First-principles data

21R-SiC, -2% uniaxial strain along [1-100] | DFT (PBEsol) | volume 10.2 A^3/atom [measured: unstrained SiC (P3m1): volume 10.35 Å³/atom (diffraction)]
AuCu3-type Ga3Sc | SevenNet-l3i5 (machine-learned potential) | volume 17.5 A^3/atom [measured: volume 17.17 Å³/atom (diffraction)]
AlGa3P4 [P-43m] | DFT (PBE) | volume 21.2 A^3/atom
ordered InP0.25As0.75 [R3m], at 1 GPa | PBE+D3 | volume 27.9 A^3/atom
In3AlN4 [Pm], -2% uniaxial strain along [100] | DFT (PBEsol) | volume 14.0 A^3/atom
SnSi2 [I-4m2], -0.8% biaxial strain in the (110) plane | DFT-LDA | volume 23.7 A^3/atom
Pt2YSi2 [I4/mmm] | MACE-MPA-0 (machine-learned potential) | volume 17.3 A^3/atom
InScO3 [P6_3/mmc], +3% biaxial strain in the (10-10) plane | CHGNet 0.3.0 (machine-learned potential) | volume 13.6 A^3/atom
ordered InP0.2As0.8 [I-4], -1% uniaxial strain along [100] | PET-MAD-S 1.6+D3(BJ) (machine-learned potential) | volume 27.4 A^3/atom
Cd3Na2Te4 [P-43m], at 1 GPa | DFT (PBEsol) | volume 32.5 A^3/atom
rhombohedral BaTiO3 [R3m], +1.2% biaxial strain in the (0001) plane | PET-OMat-S+D3(BJ) (machine-learned potential) | volume 13.4 A^3/atom [measured: unstrained BaTiO3 (R3m): volume 12.84 Å³/atom (diffraction)]
rhodochrosite (MnCO3) | RPBE+U (remark: not the ground state) | volume 11.3 A^3/atom [measured: volume 10.28 Å³/atom (diffraction)]
R8 Si [R-3] | DFT (PBE) | volume 18.3 A^3/atom [measured: Si (Fd-3m): volume 20.02 Å³/atom (diffraction)]
AlN [P-6m2], started as P-6m2 | r2SCAN+rVV10 | volume 11.9 A^3/atom [measured: AlN (P63mc): volume 10.43 Å³/atom (diffraction)]
Al3Ga2InN6 [P31m] | LAK | volume 11.8 A^3/atom
NbRuSr2O6 [P4/mmm], -4.5% biaxial strain in the (001) plane | MACE-MPA-0 (machine-learned potential) | volume 12.7 A^3/atom
ordered AlSb0.5As0.5 [P-4m2], at 4 GPa | DFT (PBEsol) | volume 24.5 A^3/atom
Al3Cu2 [P-3m1] | EAM (force field) | volume 16.0 A^3/atom
PtTi2S4Se2 [P-3m1] | rev-vdW-DF2 | volume 19.9 A^3/atom
GeSc2SeTe3 [Imm2], +0.75% uniaxial strain along [001] | MACE-MPA-0 (machine-learned potential) | volume 28.8 A^3/atom
MgTiO3 [P4mm] | DFT (PBE) | volume 12.9 A^3/atom [measured: MgTiO3 (R-3): volume 10.26 Å³/atom (diffraction)]
fcc Ni | DFT-LDA | volume 10.0 A^3/atom [measured: volume 10.94 Å³/atom (diffraction)]
beta-SnF2 [P2_12_12_1] | DFT (PBEsol) | volume 17.5 A^3/atom [measured: volume 18.11 Å³/atom (diffraction)]
Na5Mn7O16 [P2/m] | PBE+U | volume 11.7 A^3/atom